crystal & space group & system & observed & method & result \\
\hline
trirutile magnesium tantalate & - & at 4 GPa & MgTa2O6 (P42/mnm) at ambient pressure: band gap 4.28 eV (absorption edge in optical transmission) & DFT-PBEsol & calculated minimum direct band gap 3.010 eV \\
27R-silicon carbide & - & +2.4% biaxial strain in the (0001) plane & unstrained SiC (α, wurtzite, P63mc): electron mass 0.6 m_e & GFN1-xTB (tight binding) & electron effective mass 0.59 m_0 \\
monoclinic AlSc$_2$Y$_3$N$_6$ & No. 8 & - & - & rSCAN & calculated minimum direct band gap 0.938 eV \\
tetragonal Al$_2$O$_2$Te & No. 139 & - & - & DFT-r2SCAN & volume per atom 13.8 A^3/atom \\
tetragonal NiCo$_2$Si$_6$ & No. 139 & -1.2% biaxial strain in the (001) plane & - & PET-OMat-S (machine-learned potential) & volume per atom 12.8 A^3/atom \\
rhombohedral CuCrS$_2$ (copper chromium disulfide) & No. 166 & - & CuCrS2 (R3m): volume 16.35 Å³/atom (300 K, diffraction) & DFT-PBEsol & volume per atom 17.6 A^3/atom \\
rhombohedral RuPbP$_2$ & No. 160 & at 4 GPa & - & PET-OMat-S (machine-learned potential) & volume per atom 21.9 A^3/atom \\
TaW & Cmmm & -4.5% uniaxial strain along [010] & - & MACE-MPA-0 (machine-learned potential) & min. optical phonon freq. at Γ (imag. as negative) 121.4 cm^-1 \\
Zn2SeTe & P-4m2 & - & - & PBE+D4 & volume per atom 25.4 A^3/atom \\
α-zinc phosphide & No. 137 & +1% biaxial strain in the (001) plane & - & PET-OMat-S+D3(BJ) (machine-learned potential) & strain energy 1.169 meV per atom; ⟨σ$_∥$⟩ (tension positive) 1.019 GPa \\
hexagonal W$_3$Nb$_2$C$_2$N$_3$ & No. 187 & - & - & RPBE & calculated E$_g$ 0.00 eV \\
cubic AlAg$_3$ & No. 225 & - & - & LAK & density of states within about 0.2 eV of the Fermi energy 0.275 states/eV per atom; mean Fermi speed 13.14 10⁵ m/s \\
orthorhombic GeSiO$_4$ & No. 31 & +2.4% biaxial strain in the (001) plane & - & DFT-PBEsol & electron effective mass 0.34 m_0 \\
CoAl & R-3m & -2% biaxial strain in the (0001) plane & - & DFT-PBEsol & volume per atom 11.6 A^3/atom \\
tetragonal SnTiBa$_2$O$_6$ & No. 123 & +2.4% uniaxial strain along [001], other dimensions held & - & DFT-PBEsol & calculated minimum direct band gap 2.660 eV \\
zinc-blende tin carbide & - & - & - & PET-OMat-S (machine-learned potential) & heat of formation 0.75 eV per atom \\